First-principles data

* HfTiO4 (hafnium titanate) in I4_1md, +3.6% uniaxial strain along [001]: DD-PBE0+SOC theoretical band gap 3.99 eV [measured: HfTiO4 (orthorhombic, Pbcn): optical gap = 3.42 eV (film, annealed, indirect allowed transition, XPS Hf:Ti 0.38:0.62, optical absorption)]
* Mg3TaRh4 in R-3m: r²SCAN theoretical band gap 0.00 eV
* Ag4I3Cl in Pm-3m: HSE theoretical band gap 1.44 eV
* ilmenite-type ZnSnO3 in R-3, -1.5% biaxial strain in the (0001) plane: GGA-PBEsol theoretical band gap 1.56 eV [measured: unstrained ZnSnO3 (R-3): optical gap = 3.7 eV (at an unstated temperature, by optical absorption)]
* MgSe (magnesium selenide) in P4_2/mnm: DSH theoretical band gap 4.57 eV [measured: MgSe (zincblende, F-43m): band gap = 4.0 eV]
* 15R-silicon carbide in R3m, at 5 GPa: mTASK theoretical band gap 2.73 eV [measured: SiC (15R, R3m) at ambient pressure: band gap = 3.0 eV (indirect)]
* SnGe7Si4 in P1: HLE17 theoretical band gap 0.40 eV
* ScCu2Zn in Fm-3m: r2SCAN+D3(BJ)-ATM+SOC theoretical band gap 0.00 eV
* Cu5Ge in P2/m: GGA-PBEsol theoretical band gap 0.00 eV
* HgTe (mercury telluride) in Pnma: LDA (VWN) (remark: doubtful: the gap is so narrow that the bands may be crossed or inverted) theoretical band gap 0.13 eV [measured: HgTe (F-43m): band gap = 0.0 eV (300 K)]
* Pb4CdSTe4 in R-3m, +2% uniaxial strain along [1-100]: r2SCAN0+SOC theoretical band gap 1.08 eV
* CdZn3S2Te2 in Pm: HSE theoretical band gap 1.32 eV
* ZrSiC2 in P3m1, at 2.5 GPa: DSH theoretical band gap 1.39 eV
* HfNb5Pd2 in Immm: r²SCAN theoretical band gap 0.00 eV
* TaIrAl in Imma: HSEsol theoretical band gap 0.00 eV
* CuBS2 in I-42d: PBEsol+D3(BJ) theoretical band gap 1.82 eV [measured: band gap = 3.61 eV (powder, UV-Vis diffuse reflectance)]